DFT results

At the r²SCAN level, Ni2CuZn [P4/mmm] (remark: the magnetic order is undecided) shows a net magnetic moment μ of 0.2 μB/atom.

According to r²SCAN, LuPt2In [P6_3/mmc] has a net magnetic moment μ of 0.0 μB/atom.

At the r²SCAN level, Ca3Ag2Ga9 [Immm] shows an average volume per atom of 19 Å3/atom.

At the r²SCAN level, SnS [Pca21] shows an ε_elec from r2SCAN of 9.31. When SnS (Pnma) is measured, the electronic permittivity is 19 (single crystal, along b, 300 K, oscillator fit to polarised far-infrared reflectivity).

According to r2SCAN+rVV10, Rb2MgSiTe2Se2 [P2_12_12] has a formation energy from the elements of -1.0 eV atom⁻¹.

According to r²SCAN, HfGe2(021) surface [Cmcm] has a surface energy per unit area of 1.1 J m⁻².

According to r²SCAN, Hf7AsO16(011) surface [P1] has a surface energy per unit area of 1.1 J m⁻².

At the r2SCAN+rVV10 level, NaTmZrSe4 [P2/c] shows a ρ_calc of 5.42 g cm⁻³ and a formation energy with respect to competing phases of 26 meV per atom.

At the r²SCAN level, LaNi4B(10-12) surface [P6/mmm] (spin polarization neglected) shows a work function φ of 3.7 eV.

At the r²SCAN level, Cu14Al14TeS27 [Pm] (no spin) shows a ρ_calc of 3.60 g cm⁻³ and a cohesive energy E_c of 4.26 eV atom⁻¹.

At the HSE level, LiPrO2 [P2_1/c] (remark: 4f levels left out) shows a calculated E_g^dir of 5.25 eV.

According to r²SCAN, Sr6SnO8 [Fm-3m] has a shear modulus G of 55 GPa and a Young's modulus (Y) of 139 GPa.

According to r²SCAN, Na2ScInSe4 [P2/m] has a net magnetic moment μ of 0.0 μB/atom.

According to r2SCAN+rVV10, ordered Zr0.5Ti0.5O2(213) surface [I-4m2] has a surface energy per unit area of 1.2 J m⁻².

According to r2SCAN+rVV10, SiH(0001) surface [P-3m1] has an ionization potential of 5.3 eV.

At the r2SCANh level, Sr3InN3 [P63/m] shows a calculated bandgap energy of 1.2 eV.

According to RPBE, UHf3C4(201) surface [Cmmm] has a N adsorption energy (RPBE) of -0.71 eV.

According to r²SCAN, ThCo4Pb [I-4m2] has a calculated bandgap energy of 0.0 eV.

According to r2SCAN+U, at the excited state's structure, Li10BaLa4Al4SiO20 [Cm] (site: La1) has a Ce³⁺ 5d level depth below the CBM of 1.08 eV.

At the r²SCAN level, BaHf6N9(110) surface [P-1] (remark: may be polar) shows a surface energy per unit area of 1.3 J m⁻².

At the vdW-DF3-opt2 level, Si31P2Se31S32 [P1] shows an average volume per atom of 24 Å3/atom.

At the HSE level, Ca6N2Te3 [R-3c] shows a calculated bandgap energy of 2.9 eV.

At the r²SCAN level, La2SnO [P2_1/c] shows an average volume per atom of 29 Å3/atom.

According to r²SCAN, Sc3Nb2InB8Sb [P3m1] has a shear modulus G of 109 GPa and a Young's modulus (Y) of 259 GPa.